First-principles data

r2SCAN predicts that Ca4SnS5 (C2/m) has a shear modulus G of 39 GPa and a Young's modulus (Y) of 95 GPa.

r2SCAN predicts that ZrFeCo (Imma) has a shear modulus G of 68 GPa and a Young's modulus (Y) of 176 GPa.

r2SCAN predicts that LaMg2PN4 (P3121) has a shear modulus G of 83 GPa and a Young's modulus (Y) of 207 GPa.

r2SCAN gives LuO(OH) (Pnma) a shear modulus G of 39 GPa and a Young's modulus (Y) of 87 GPa.

r²SCAN+rVV10 predicts that SrIr2P2 (Pnma) has a shear modulus G of 86 GPa and a Young's modulus (Y) of 209 GPa.

r2SCAN gives LaIn3 (Pm-3m) a shear modulus G of 30 GPa and a Young's modulus (Y) of 76 GPa.

r2SCAN predicts that Ca6MgCu22 (Fm-3m) has a shear modulus G of 37 GPa and a Young's modulus (Y) of 95 GPa.

r2SCAN predicts that NaCeGe2N4 (I-4) has a shear modulus G of 63 GPa and a Young's modulus (Y) of 161 GPa.

LDA gives Yb6Nb13C18 (R-3) a shear modulus G of 174 GPa and a Young's modulus (Y) of 425 GPa.

r²SCAN+rVV10 predicts that gamma-CaSO4 (P6222) has a shear modulus G of 39 GPa and a Young's modulus (Y) of 98 GPa. Experiment gives CaSO4 (anhydrite, Cmcm) a shear modulus of 33.6 GPa (isotropic polycrystalline average) and a Young's modulus of 87 GPa.

r2SCAN predicts that K2Hf9N12 (C2/m) has a shear modulus G of 73 GPa and a Young's modulus (Y) of 185 GPa.

r²SCAN+U gives Ti3SnO8 (P2) a shear modulus G of 95 GPa and a Young's modulus (Y) of 248 GPa.

r2SCAN gives La2CuAlO6 (R-3) a shear modulus G of 84 GPa and a Young's modulus (Y) of 219 GPa.

r2SCAN predicts that GdRu2Si2 (I4/mmm) has a shear modulus G of 87 GPa and a Young's modulus (Y) of 220 GPa.

r²SCAN+rVV10 gives bismuthinite (Bi2S3) (Pnma) a shear modulus G of 19 GPa and a Young's modulus (Y) of 49 GPa. When it is measured, the Young's modulus is 41.5 GPa.

r2SCAN predicts that SrLa22ThOTe47 (P1) has a shear modulus G of 26 GPa and a Young's modulus (Y) of 67 GPa.

r²SCAN+D4 gives Ra5Hg4As2 (P-3m1) a shear modulus G of 6 GPa and a Young's modulus (Y) of 17 GPa.

r2SCAN gives L12 Cu3Ag (Pm-3m) a shear modulus G of 44 GPa and a Young's modulus (Y) of 119 GPa.

r2SCAN gives Hf5Ru6Ga2 (I4/mmm) a shear modulus G of 112 GPa and a Young's modulus (Y) of 284 GPa.

r2SCAN gives LaRu2SnN (Cmcm) a shear modulus G of 50 GPa and a Young's modulus (Y) of 134 GPa.

r²SCAN+U predicts that BaNiP2O7 (P-1) has a shear modulus G of 36 GPa and a Young's modulus (Y) of 91 GPa.

r2SCAN predicts that Na4Cu2SbP (Amm2) has a shear modulus G of 18 GPa and a Young's modulus (Y) of 45 GPa.

r2SCAN gives Na2SiB3 (R-3m) a shear modulus G of 44 GPa and a Young's modulus (Y) of 104 GPa.

r2SCAN gives ZnP2 (Pna21) a shear modulus G of 48 GPa and a Young's modulus (Y) of 118 GPa. Experimentally, ZnP2 (P41212) has a shear modulus of 39.3 GPa (single crystal, ultrasonic velocities).

r2SCAN predicts that SnB6 (P-3m1) has a shear modulus G of 64 GPa and a Young's modulus (Y) of 159 GPa.

r2SCAN predicts that BaSc4Ru4 (I4/mmm) has a shear modulus G of 39 GPa and a Young's modulus (Y) of 103 GPa.

LDA gives Rh3SnGe2 (P6/mmm) a shear modulus G of 94 GPa and a Young's modulus (Y) of 242 GPa.

r²SCAN+rVV10 gives CaO3 (P-421m) a shear modulus G of 52 GPa and a Young's modulus (Y) of 133 GPa.

r2SCAN predicts that PbO2 (P-1) has a shear modulus G of 36 GPa and a Young's modulus (Y) of 91 GPa.

r²SCAN+rVV10 predicts that IrSiTe (C2/c) has a shear modulus G of 96 GPa and a Young's modulus (Y) of 237 GPa.

r2SCAN gives Ta2NbB6 (P6/mmm) a shear modulus G of 211 GPa and a Young's modulus (Y) of 516 GPa.

r2SCAN gives ScNi2P2 (I4/mmm) a shear modulus G of 84 GPa and a Young's modulus (Y) of 216 GPa.